Compound & Symmetry & System & Theory & Remark & Result & experiment \\
\hline
HfWO$_5$ & Pmma & - & PET-MAD-S 1.6 (machine-learned potential) & - & shear modulus (Hill average) 87.81 GPa; Young's modulus (Hill average) 229.7 GPa; Poisson's ratio (Hill average) 0.308; longitudinal speed of sound in a polycrystal 6.155 km/s; transverse speed of sound in a polycrystal 3.241 km/s; elastic Debye temperature 464.3 K & - \\
PbRu$_2$SnO$_6$ & R3 & - & LDA & - & calculated band gap 0.00 eV & - \\
In$_3$P$_2$As & P3m1 & P3m1 order with 17% unlike pairs & r²SCAN+rVV10 & doubtful: it includes the strain energy of another functional's geometry & energy relative to the P3m1 order with 33% unlike pairs -0.321 meV/atom & - \\
bcc iron & - & - & PBE & - & volume 11.5 Å³ per atom & volume 11.64 Å³/atom (10 K, diffraction) \\